Crystal & Space group & Case & Functional & Theoretical E$_g$ [eV] & experiment \\
\hline
MgZn3O4 & Pmm2 & at 5 GPa & HSE06@PBE & 3.10 & Mg0.25Zn0.75O (alloy, wurtzite, P63mc): band gap 3.8 eV (film, 300 K, optical absorption) \\
germanium(II) sulfide & R3m, rhombohedral & - & GW (G0W0 from LDA) & 0.47 & GeS (orthorhombic): band gap 1.6 eV (indirect) \\
tetragonal perovskite barium titanium oxide & - & under biaxial strain of +1.6% in the (110) plane, other dimensions fixed & PBEsol0 & 3.89 & unstrained BaTiO3 (P4mm): band gap 3.2 eV \\
B1 Ga1 In2 N4 & Cm, monoclinic & external pressure of 2 GPa & HSE06@PBE & 1.34 & - \\
Ba2 O6 Sc1 Ta1 & Pmm2, orthorhombic & -1% isotropic strain within the (010) plane & RPBE & 1.16 & unstrained Ba2 O6 Sc1 Ta1 (Fm-3m): band gap 4.66 eV (powder, diffuse reflectance) \\
Bi1 Cr2 O6 Sb1 & R3, rhombohedral & - & r²SCAN & 0.74 & - \\
SnSiO4 & C2 & - & PBE & 2.86 & - \\
Al2 Bi1 Lu1 O6 & P4/mmm, tetragonal & - & HSE06@PBE & 4.28 & - \\